First-principles data

r2SCAN+U run on CrSiO₃ (Pmma, No. 51) finished: volume = 12 Å³/atom
r2SCAN+U run on La₂ZnCoO₆ (R3̄, No. 148) finished: net magnetic moment = 0.0 μB/atom
DFT (PBE) run on EuMg (Cmcm, No. 63) finished: formation energy = -0.1 eV/atom
DFT (r2SCAN) run on RbNiCrF₆ (P4₂/mmc, No. 131) finished: net magnetic moment = 0.6 μB/atom
DFT (r2SCAN) run on BaNi(CO₃)₂ (P3̄1c, No. 163) finished: density = 4.28 g/cm³, energy above competing phases = 37 meV/atom, cohesive energy = 5.79 eV/atom
DFT (PBE) run on mercury difluoride (HgF₂) (I4₁/amd, No. 141) finished: net magnetic moment = 0.0 μB/atom
hybrid DFT (HSE06) run on Hf7O8N4 (P-1) finished: computed least direct gap = 4.03 eV
r2SCAN+rVV10 run on K₂NiO₂ (Cmmm, No. 65), spin-unpolarized finished: formation energy = -1.3 eV/atom
DFT (r2SCAN) run on KSeO₃ (P2₁/m, No. 11) finished: density = 2.82 g/cm³, energy above competing phases = 22 meV/atom, cohesive energy = 3.65 eV/atom
an optimally tuned hybrid (PBE-based, with a spin-orbit correction) run on TlBaO₂Br (Cmcm, No. 63) finished: computed excess of the least direct gap over the band gap, by the optimally tuned hybrid = 0.41 eV
DFT (r2SCAN) run on LaIr₂As₂ (P4/nmm, No. 129) finished: formation energy = -0.9 eV/atom
DFT (r2SCAN) run on Li2ZnGe (P63/mmc) finished: bulk modulus = 47 GPa
DFT (r2SCAN) run on TaNiIr (Imm2, No. 44) finished: density = 16.79 g/cm³, cohesive energy = 7.04 eV/atom, states at Fermi level = 0.46 per eV per atom
hybrid DFT (HSE06) run on CdTiTeO₆ (P312, No. 149) finished: computed least direct gap = 4.18 eV
r2SCAN+U run on CeNb₂O₆ (Pbcn, No. 60) finished: formation energy = -3.3 eV/atom
DFT (r2SCAN) run on RbCaAs (P6̄m2, No. 187) finished: net magnetic moment = 0.0 μB/atom
r2SCAN+U run on MgNiFe₄O₈ (C2/m, No. 12) finished: net magnetic moment = 0.1 μB/atom; vs measured: MgNiFe4O8 (alloy, Fd-3m): saturation moment per atom 0.2132 μB (nanostructure, 5 K, SQUID saturation magnetization)
DFT (r2SCAN) run on potassium tetrafluoromanganate(III) (KMnF₄) (R3̄, No. 148) finished: largest atomic moment = 3.19 μB, magnetisation = 0.51 T; vs measured: KMnF4 (phase not stated): ordered moment 3.06 μB (for Mn, 1.6 K, neutron powder diffraction)
DFT (r2SCAN) run on Ca₄Pd₃ (P6/mmm, No. 191) finished: volume = 24 Å³/atom
r2SCAN+rVV10 run on TlSnF₃ (P2₁, No. 4) finished: volume = 18 Å³/atom
diffusion Monte Carlo on cohesion (with LDA's fixed nodes) run on MgBe₄CN₂ (R3̄m, No. 166) finished: cohesive energy by diffusion Monte Carlo = 4.90 eV per atom
DFT (r2SCAN) run on K₂Li₂Mg₃H₁₀ (I4/mmm, No. 139) finished: formation energy = -0.4 eV/atom
r2SCAN+U run on MnV₂O₇ (R3̄, No. 148) finished: largest atomic moment = 2.56 μB, magnetisation = 0.00 T, lead of parallel spins over the best other order = -1 meV per magnetic atom
DFT (r2SCAN) run on Ta2CN (P63/mmc) finished: density = 14.51 g/cm³, energy above competing phases = 116 meV/atom, cohesive energy = 7.99 eV/atom, states at Fermi level = 0.25 per eV per atom